DFT results

We ran optB88-vdW on a 2D sheet of indium(I) oxide (In₂O) (remark: doubtful; without LO-TO splitting) and found that its maximum zone-center phonon frequency (no LO-TO splitting) is 370 cm^-1.
When C3H6NSb (C2/c) (at 1 GPa) is calculated with r2SCAN+D3(BJ) (remark: without LO-TO splitting), the maximum zone-center phonon frequency (no LO-TO splitting) is 3190 cm^-1.
When InAlS2 (Cm) is calculated with PET-OMAD-S (machine-learned potential) (remark: without LO-TO splitting), the maximum zone-center phonon frequency (no LO-TO splitting) is 496 cm^-1.
When cubic CuPt₄Ti (F-43m, No. 216) is calculated with MACE-MPA-0 (machine-learned potential) (remark: without LO-TO splitting), the maximum zone-center phonon frequency (no LO-TO splitting) is 276 cm^-1.
We ran GGA-PBEsol on ScPt6Zn (P4/mmm) (remark: without LO-TO splitting) and found that its maximum zone-center phonon frequency (no LO-TO splitting) is 260 cm^-1.
When tetragonal sulphur (S) (I4/mmm, No. 139) is calculated with LDA (remark: without LO-TO splitting), the maximum zone-center phonon frequency (no LO-TO splitting) is 732 cm^-1. Experimentally, S (orthorhombic (rhombic), Fddd) has a highest zone-centre phonon of 477 cm⁻¹ (100 K, Raman-active Ag internal mode, Raman scattering).
We ran PET-OMat-S (machine-learned potential) on orthorhombic NbW₃ (Cmcm, No. 63) (remark: without LO-TO splitting) and found that its maximum zone-center phonon frequency (no LO-TO splitting) is 258 cm^-1.
When rhombohedral In₂AgNi₂Cu₃ (R3m, No. 160) is calculated with SevenNet-0 (machine-learned potential) (remark: without LO-TO splitting), the maximum zone-center phonon frequency (no LO-TO splitting) is 189 cm^-1.
We ran PET-OMat-S (machine-learned potential) on rhombohedral BiTlNaCs (R3m, No. 160) (remark: without LO-TO splitting) and found that its maximum zone-center phonon frequency (no LO-TO splitting) is 175 cm^-1.
We ran GGA-PBEsol on rhombohedral Bi₂Ag₃Na₃ (R-3m, No. 166) (remark: without LO-TO splitting) and found that its maximum zone-center phonon frequency (no LO-TO splitting) is 201 cm^-1.
When tetragonal Al₂In₃P₅ (P4/mmm, No. 123) is calculated with GFN1-xTB (tight binding) (remark: without LO-TO splitting), the maximum zone-center phonon frequency (no LO-TO splitting) is 471 cm^-1.
When tetragonal Pt₉Fe₇ (I4/mmm, No. 139) is calculated with EAM (force field) (remark: not the ground state; doubtful: it relaxed to a cell whose proportions differ from the given one's by over 8%; without LO-TO splitting), the maximum zone-center phonon frequency (no LO-TO splitting) is 227 cm^-1.
When triclinic C₁₄H₂₂CuN₄ (P-1, No. 2) (at 1 GPa) is calculated with r2SCAN+D3(BJ) (remark: without LO-TO splitting), the maximum zone-center phonon frequency (no LO-TO splitting) is 3534 cm^-1.
When tetragonal CuPd₃La₂Si₄ (P-4m2, No. 115) is calculated with PET-OMAD-S (machine-learned potential) (remark: without LO-TO splitting), the maximum zone-center phonon frequency (no LO-TO splitting) is 309 cm^-1.
When orthorhombic Ni₃Ba₂P₃ (Immm, No. 71) is calculated with MACE-MPA-0 (machine-learned potential) (remark: without LO-TO splitting), the maximum zone-center phonon frequency (no LO-TO splitting) is 520 cm^-1.
When C2H6Zn (P21/c) (at 2 GPa) is calculated with rVV10 (remark: without LO-TO splitting), the maximum zone-center phonon frequency (no LO-TO splitting) is 3054 cm^-1.
We ran CHGNet 0.3.0+D3(BJ) (machine-learned potential) on CO2 (Pbcn) (at 4.5 GPa) (remark: without LO-TO splitting) and found that its maximum zone-center phonon frequency (no LO-TO splitting) is 2347 cm^-1. As measured, CO2 (alpha-CO2 (cubic), Pa-3) has a highest zone-centre phonon of 2344 cm⁻¹ (film, 65 K, infrared transmission spectroscopy).
We ran HSE on tetragonal Ti₈AsP₃Sb₄ (I4/mmm, No. 139) (remark: without LO-TO splitting) and found that its maximum zone-center phonon frequency (no LO-TO splitting) is 476 cm^-1.
We ran rVV10 on monoclinic C₁₀Br₈N₂ (P2₁/c, No. 14) (at 1 GPa) (remark: without LO-TO splitting) and found that its maximum zone-center phonon frequency (no LO-TO splitting) is 2077 cm^-1.
When RbLiAgF6 (P-31c) is calculated with PET-MAD-S 1.6 (machine-learned potential) (remark: without LO-TO splitting), the maximum zone-center phonon frequency (no LO-TO splitting) is 551 cm^-1.
When V5CuC2 (Immm) is calculated with GGA-PBEsol (remark: without LO-TO splitting), the maximum zone-center phonon frequency (no LO-TO splitting) is 673 cm^-1.
We ran GGA-PBEsol on AgW3 (Fm-3m) (remark: without LO-TO splitting) and found that its maximum zone-center phonon frequency (no LO-TO splitting) is 167 cm^-1.
When tetragonal NiRu₃Hf₈ (P4/mmm, No. 123) is calculated with GGA-PBEsol (remark: without LO-TO splitting), the maximum zone-center phonon frequency (no LO-TO splitting) is 183 cm^-1.
We ran SevenNet-l3i5 (machine-learned potential) on hexagonal In₃Pd₂Gd (P6/mmm, No. 191) (remark: without LO-TO splitting) and found that its maximum zone-center phonon frequency (no LO-TO splitting) is 228 cm^-1.